DFT results

At the DFT-PBEsol level, marcasite-type OsP2 in Pnnm (-2% uniaxial strain along [100]) shows a longest Os–X distance (X = first-shell neighbor) of 2.365 Å and an avg. transverse strain εT of 0.613 %. According to DFT-PBEsol, perovskite-type GdRh3B (shear strain of +3% between the [110] and [001] directions) has a net magnetization of 1.4 Bohr magnetons per atom. In experiments on unstrained GdRh3B (cubic perovskite, Pm-3m), the saturation moment per atom is 1.384 μB (powder, in a saturating field, SQUID magnetometry).